* neptunium(IV) oxide (NpO2) in Fm-3m, No. 225, (110) slab, slab thickness = 5.6 Å: DFT-PBEsol (remark: doubtful) calculated band gap 0.00 eV; vs experimental value: NpO2 (Fm-3m): band gap 2.85 eV (film, 295 K, optical absorption)
* (100) CdZn2S3 surface in Imm2, No. 44, slab thickness = 5.8 Å: DFT-HSE06 calculated band gap 3.19 eV
* Au2AgZn in P4/mmm, (110) surface, 10.4 Å film: WC calculated band gap 0.00 eV
* AgCd2AlS4 in Ama2: DFT-HSE06 calculated band gap 1.96 eV
* (001) orthorhombic lanthanum yttrium oxide surface, slab thickness = 11.7 Å: DFT-HSE06 calculated band gap 4.20 eV
* L10 AuCu in P4/mmm, (101) surface, 19.9 Å film: DFT-HSE06 calculated band gap 0.00 eV
* HoAu2 in I4/mmm: DFT-r2SCAN calculated band gap 0.00 eV
* BaCuGa3 in I4mm, No. 107: r2SCAN+D3(BJ)-ATM calculated band gap 0.00 eV
* (100) SrIrBN surface in P4/nmm, No. 129, slab thickness = 16.9 Å: DFT-r2SCAN calculated band gap 0.00 eV
* ordered Cs0.75Rb0.25Hg in P1, No. 1: HSE12s+SOC calculated band gap 0.00 eV
* YPt2Si in Pnma, No. 62: BLYP calculated band gap 0.00 eV
* trigonal Na3InCl6 in P-31c, (0001) surface, 18.5 Å film: r2SCAN+D4 calculated band gap 4.22 eV